Crystal & Space group & System & Functional & Remark & Result & lab value \\
\hline
Rh2TiHfBa2As4 & #21 & - & mBEEF & - & density of electronic states g(E) within roughly 0.2 eV on either side of the Fermi level 0.388 states/eV per atom & - \\
GaNiLu & #187 & - & optB86b-vdW & - & density of electronic states g(E) within roughly 0.2 eV on either side of the Fermi level 0.707 states/eV per atom; Fermi velocity averaged over the Fermi surface 4.562 10⁵ m/s & - \\
Al3GaN4 & #156 & - & PBEsol & - & calculated smallest direct gap 3.276 eV & Al0.75Ga0.25N (alloy, wurtzite, P63mc): band gap = 5.25 eV (film, 300 K, deep-UV photoluminescence) \\
Ba2CN2Br2 & #12 & - & r²SCAN+D4 & without LO-TO splitting & highest optical phonon frequency at Γ 2006 1/cm & - \\
Ga2NP & #156 & - & SOGGA11 & without LO-TO splitting & highest optical phonon frequency at Γ 615 1/cm & - \\
Sn2Ca & #164 & +3% uniaxial strain along [11-20] & LDA & - & softest optical mode frequency at q = 0 (negative if unstable) 138.0 1/cm & - \\
Ag2LiRbTe2 & #164 & - & PBEsol & - & volume per atom 26.8 Å^3/atom & - \\
Al2LaSrSi2 & #164 & - & PBEsol & - & density of electronic states g(E) within roughly 0.2 eV on either side of the Fermi level 0.415 states/eV per atom; G_VRH 50.24 GPa; Young's modulus (Voigt–Reuss–Hill average) 120.5 GPa; elastic tensor component C11 161.2 GPa; elastic tensor component C12 50.38 GPa; elastic tensor component C13 33.46 GPa & - \\
Zn2La3 & #71 & - & PBEsol & - & volume per atom 26.8 Å^3/atom & - \\
niobium dioxide (NbO2) & #160 & - & PBEsol+DMFT & - & maximum long-time d-shell magnetic moment in the paramagnetic phase 0.308 μ_B; largest instantaneous d-shell magnetic moment 1.491 μ_B; ratio of the quasiparticle effective mass to the band mass 1.289 & - \\
BiCuMgK3O6 & #5 & - & MS1 & - & calculated E_g 1.15 eV & - \\
Rh2RuScB & #123 & - & PBEsol & - & ρλ figure of merit for basal-plane transport 15.33 10⁻¹⁶ Ω m²; product of resistivity and electron mean free path along the c direction 10.06 10⁻¹⁶ Ω m²; Poisson's ratio (Voigt–Reuss–Hill average) 0.260; polycrystalline P-wave velocity 6.628 km s⁻¹; shear sound speed (polycrystalline) 3.775 km s⁻¹; Debye temperature from elastic constants 524.9 K & - \\
Ir2MoMg & #123 & - & PET-OMat-S (machine-learned potential) & - & bulk modulus K 198 GPa & - \\
orthorhombic CuSrO2 & - & -2% biaxial strain in the (010) plane & r2SCAN & - & strain energy 6.107 meV atom⁻¹; average in-plane normal stress (+ tensile, − compressive) -3.488 GPa & - \\
Nb2ReZn & P4/mmm & - & PBEsol & - & volume per atom 15.8 Å^3/atom & - \\
ZnMgS2 & #26 & - & PBE0 & - & calculated E_g 4.58 eV & - \\